DFT results

[DFT-PBEsol] Ca2AsI (space group No. 156), [0001]–[1-100] shear strain: +1.12% (remark: doubtful): hole mass (harmonic mean over directions) = 0.999 m_e
[DFT (LDA)] YFeSn (space group P4/nmm), on the lattice of YFeGe: density of states within about 0.2 eV of the Fermi level = 1.055 states/eV per atom, spin polarisation near the Fermi level = -28.79 %, largest spin moment on one atom = 0.360 μB
[DFT-r2SCAN] AgMnSi (space group No. 129): bulk modulus = 105 GPa
[DFT-HSE06] Ag5Au3 (space group No. 10): calculated band gap = 0.0 eV
[DFT-HSE06] NiAs-type TiTe: volume = 21 Å³ per atom [expt.: volume 20.34 Å³/atom (diffraction)]
[LDA (VWN)] TiCoPtZn (space group No. 216), with the lattice vectors of TiCoNiZn: net magnetic moment = 0.1 μB per atom
[SevenNet-l3i5 (machine-learned potential)] FePd5 (space group No. 123): shear modulus (Hill average) = 45.62 GPa, Young's modulus (Hill average) = 125.4 GPa, elastic constant C11 = 261.9 GPa, elastic constant C12 = 88.13 GPa, elastic constant C13 = 152.9 GPa, elastic constant C33 = 187.3 GPa
[DFT-r2SCAN] Ca3Al3Sn2VO14 (space group No. 150): volume = 12 Å³ per atom
[DFT-HSE06] Fr2PdF6 (space group No. 225): calculated band gap = 4.6 eV
[r2SCAN+rVV10] Pd3Al (space group No. 139): density of states within about 0.2 eV of the Fermi level = 0.432 states/eV per atom, mean Fermi velocity = 5.775 10⁵ m/s
[DFT-HSE06] Mn2FePb3 (space group No. 65): net magnetic moment = 1.8 μB per atom
[LDA (VWN)] Co7Cu (space group No. 225), with the lattice vectors of Pd7Cu: density of states within about 0.2 eV of the Fermi level = 1.697 states/eV per atom, spin polarisation near the Fermi level = -77.84 %, largest spin moment on one atom = 1.851 μB
[DFT (LDA)] Zr2CrAu (space group No. 123), with the lattice vectors of Zr2MoAu: density of states within about 0.2 eV of the Fermi level = 1.026 states/eV per atom, mean Fermi velocity = 3.075 10⁵ m/s
[AM05] Mg4VO5 (space group No. 87), up-up-down magnetic order: net magnetic moment = 0.1 μB per atom
[DFT-PBEsol] Fe4CoGa5 (space group No. 123): formation energy = -0.2 eV per atom
[SG4] Sn3HfO8 (space group No. 21): volume = 14 Å³ per atom
[DFT-r2SCAN] orthorhombic FeSi2: volume = 12 Å³ per atom [expt.: volume 12.54 Å³/atom (diffraction)]
[HISS] TiMnIrGe (space group No. 216) (remark: without LO-TO splitting): highest zone-center phonon frequency = 303 cm⁻¹
[DFT-HSE06] In2B2As3Sb (space group Fmm2), at 2 GPa: density of states within about 0.2 eV of the Fermi level = 0.009 states/eV per atom
[DFT (LDA)] Cd2Al3GaSe8 (space group No. 5): mean electron effective mass = 0.16 electron masses
[BEEF-vdW] ordered In4.5Ga0.5Pb (space group No. 123): volume = 29 Å³ per atom
[DFT-HSE06] K2CdSiS4 (space group I-42m): calculated smallest direct gap = 3.237 eV
[DFT-r2SCAN] Cs2CuNiCl6 (space group No. 164): density of states within about 0.2 eV of the Fermi level = 0.518 states/eV per atom, largest spin moment on one atom = 1.582 μB
[HSEsol] C15 PuNi2: net magnetic moment = 1.7 μB per atom